DFT (PBEsol) gives β-Li₃PO₄ in Pmn2₁ a theoretical density of 2.502 g cm⁻³, an average nearest-neighbor distance of 1.689 Å, a unit-cell parameter a of 6.088 Å, a lattice constant b of 5.221 Å, a c-axis length of 4.835 Å and an avg. NN distance at the P site (4 neighbors) of 1.550 Å. When it is measured, the density is 2.46 g/cm³ (lithiophosphate, measured specific gravity) and a = 6.13, c = 4.87 Å (powder X-ray diffraction, on the paper's own axes). DFT (PBE) gives S4 V1 W1 in Cmmm (remark: without LO-TO splitting) an ω_max(Γ) of 439 cm^-1. revPBE predicts that P2 S6 Ti1 in Fdd2 has a calculated minimum direct band gap of 1.425 eV. DFT (PBEsol) predicts that Co1 O2 Zn1 in P3m1 (under biaxial strain of +1.5% in the (0001) plane) (remark: not the ground state; doubtful) has a N(E) within ~0.2 eV of EF of 0.407 states/eV per atom and a spin polarisation near the Fermi level of -94.81 %. PET-OMat-S (machine-learned potential) gives Ag1 In1 S1 Se1 in Cc a bulk modulus K of 47 GPa. MACE-MPA-0 (machine-learned potential) gives Sc4YN5 in R-3m a C44 of 147.3 GPa, a Poisson's ratio (Hill) of 0.175, a longitudinal wave speed cL in a polycrystal of 9.091 km s⁻¹, a polycrystalline transverse sound velocity of 5.703 km s⁻¹ and a Debye temperature from elastic constants of 812.4 K. DFT (PBEsol) gives TiCrC2 in P4/mmm a net magnetic moment μ of 0.31 μ_B/atom. DFT (PBEsol) gives rutile NbO2 in P42/mnm a V/N of 11.6 Å³ per atom. Experimentally, NbO2 (I41/a) has a volume of 11.69 Å³/atom (diffraction). DFT (r2SCAN) gives ordered Sc₀.₅In₀.₅N in P4/mmm (remark: doubtful) a hole conductivity effective mass (directional harmonic mean) of 0.529 mₑ. DFT (r2SCAN) gives TiVCo2Si2 in Pmn21 (-0.75% biaxial strain in the (001) plane) a N(E) within ~0.4 eV of EF of 0.698 states/eV per atom, a strain energy per atom of 1.582 meV/atom and an average in-plane stress (tensile positive) of -2.832 GPa. DFT-LDA gives ordered In₀.₇₅Ga₀.₂₅Te₀.₂₅Se₀.₇₅ in Cm (+2% [001] uniaxial strain) a V/N of 28.9 Å³ per atom. DFT-LDA predicts that Au1 Ni3 in Imm2 has a calculated band gap of 0.00 eV. DFT (r2SCAN) gives elpasolite Cs2LiYCl6 in Fm-3m (+2% uniaxial strain along [110], other dimensions held) (remark: doubtful) a hole conductivity effective mass (directional harmonic mean) of 1.665 mₑ. DFT (r2SCAN) predicts that Heusler MnRh₂Ge has a net magnetic moment μ of 1.25 μ_B/atom. Measurements on it find a saturation moment per atom of 1.07 μB (L21, spontaneous magnetisation at 4.2 or 5 K). rev-vdW-DF2 gives Ge2 Pb1 Si1 in Pmm2 (+4.5% [100] uniaxial strain) (remark: doubtful) a N(E) within ~0.2 eV of EF of 0.125 states/eV per atom. DFT (PBEsol) gives 27R-SiC in R3m (+1.2% biaxial strain in the (0001) plane) an out-of-plane strain normal to (0001) of -0.245 %.